{"compound": "AgKSe", "space_group": "Cmcm, No. 63", "method": "r2SCAN+SOC", "average volume per atom [Å³/atom]": 29.3, "experimental value": "AgKSe (P4/nmm): volume = 25.84 Å³/atom (diffraction)"}
{"compound": "BTi", "space_group": "Pnma, No. 62", "method": "PET-OMat-S (machine-learned potential)", "average volume per atom [Å³/atom]": 10.7, "experimental value": "volume = 10.67 Å³/atom (diffraction)"}
{"compound": "HgSSeZn", "space_group": "Cm, No. 8", "method": "hybrid DFT (HSE06)", "average volume per atom [Å³/atom]": 24.4}
{"compound": "As2CNTi4", "space_group": "P-3m1, No. 164", "method": "DFT (PBEsol)", "average volume per atom [Å³/atom]": 12.7}
{"compound": "BaSi2", "space_group": "P6/mmm, No. 191", "method": "SevenNet-0 (machine-learned potential)", "average volume per atom [Å³/atom]": 25.7, "experimental value": "volume = 26.87 Å³/atom (diffraction)"}
{"compound": "AlIn3P2Sb2", "space_group": "Pmm2, No. 25", "method": "PET-OMat-S+D3(BJ) (machine-learned potential)", "average volume per atom [Å³/atom]": 28.5}
{"compound": "Ca3MgAs2N6", "space_group": "P1", "method": "DFT (r2SCAN)", "average volume per atom [Å³/atom]": 14.3}
{"compound": "LiNaSe", "space_group": "F-43m, No. 216", "method": "PET-OMat-S (machine-learned potential)", "average volume per atom [Å³/atom]": 22.8}
{"compound": "CaGeSiZn2", "space_group": "Cmcm, No. 63", "method": "r2SCAN+SOC", "average volume per atom [Å³/atom]": 18.5}
{"compound": "Li3SbSe2Te2", "space_group": "Cmm2, No. 35", "method": "GAM", "average volume per atom [Å³/atom]": 37.9}
{"compound": "Ca2LaO6Ta", "space_group": "R-3, No. 148", "system": "at 20 GPa", "method": "DFT (PBEsol)", "average volume per atom [Å³/atom]": 12.6}
{"compound": "Al5O3P3", "space_group": "Pmm2, No. 25", "method": "DFT (PBEsol)", "average volume per atom [Å³/atom]": 17.8}
{"compound": "MgPt2Ga", "space_group": "I4/mmm", "method": "DFT (PBEsol)", "average volume per atom [Å³/atom]": 14.8}
{"compound": "As2PSb3Y6", "space_group": "C2/m, No. 12", "method": "HSE12", "average volume per atom [Å³/atom]": 26.7}
{"compound": "Cu2NiO4Si", "space_group": "P2/m, No. 10", "system": "-1.6% uniaxial strain along [001]", "method": "AM05+U", "average volume per atom [Å³/atom]": 9.7}
{"compound": "anti-ReO3 Cu3N", "system": "-1.5% uniaxial strain along [111]", "method": "AM05", "average volume per atom [Å³/atom]": 13.4, "experimental value": "unstrained Cu3N (Pm-3m): volume = 13.87 Å³/atom (diffraction)"}
{"compound": "CoF6Pt", "space_group": "R-3, No. 148", "system": "-1.6% biaxial strain in the (10-10) plane", "method": "hybrid DFT (HSE06)", "average volume per atom [Å³/atom]": 12.8, "experimental value": "unstrained CoF6Pt (R-3): volume = 12.46 Å³/atom (diffraction)"}
{"compound": "ZnV2O6", "space_group": "Amm2", "system": "+2% biaxial strain in the (001) plane", "method": "WC", "average volume per atom [Å³/atom]": 15.0, "experimental value": "unstrained ZnV2O6 (C2): volume = 11.07 Å³/atom (diffraction)"}
{"compound": "CuMoPt", "space_group": "P-6m2, No. 187", "method": "SCAN+rVV10", "average volume per atom [Å³/atom]": 13.7}
{"compound": "KScSeTe", "space_group": "R3m, No. 160", "method": "TM", "average volume per atom [Å³/atom]": 28.5}
{"compound": "BiLaTeY", "space_group": "Cm, No. 8", "method": "DFT (r2SCAN)", "average volume per atom [Å³/atom]": 33.0}
{"compound": "CdB", "space_group": "R-3m", "method": "DFT (r2SCAN)", "average volume per atom [Å³/atom]": 13.7}
{"compound": "TaIr", "space_group": "P4/mmm", "method": "DFT-LDA", "average volume per atom [Å³/atom]": 15.3, "experimental value": "TaIr (Pmma): volume = 15.47 Å³/atom (diffraction)"}
{"compound": "Hf2NSn MAX phase", "space_group": "P63/mmc, No. 194", "method": "SevenNet-0 (machine-learned potential)", "average volume per atom [Å³/atom]": 16.9}
{"compound": "Ga4SrY", "space_group": "I-4m2, No. 119", "method": "r2SCAN+SOC", "average volume per atom [Å³/atom]": 22.8}
{"compound": "Mg2SeTe", "space_group": "P3m1", "method": "optB88-vdW", "average volume per atom [Å³/atom]": 30.8}
{"compound": "Al2InN4Sc", "space_group": "P2/m, No. 10", "method": "optB86b-vdW", "average volume per atom [Å³/atom]": 10.2}
{"compound": "Cd2Hg3S3Se2", "space_group": "Imm2, No. 44", "system": "+2.4% biaxial strain in the (001) plane", "method": "r2SCAN+D3(BJ)", "average volume per atom [Å³/atom]": 26.9}
{"compound": "Al4MgPd5", "space_group": "P4/mmm, No. 123", "method": "r2SCAN+rVV10", "average volume per atom [Å³/atom]": 14.4}
{"compound": "La2O3", "space_group": "Pnma, No. 62", "method": "DFT (r2SCAN)", "average volume per atom [Å³/atom]": 15.8, "experimental value": "La2O3 (Ia-3): volume = 18.62 Å³/atom (diffraction)"}
{"compound": "AgGaHg2Te4", "space_group": "I-42m, No. 121", "method": "MACE-MPA-0 (machine-learned potential)", "average volume per atom [Å³/atom]": 34.6}
{"compound": "Ag3O4Sb", "space_group": "P-43n, No. 218", "method": "HSE12", "average volume per atom [Å³/atom]": 15.8}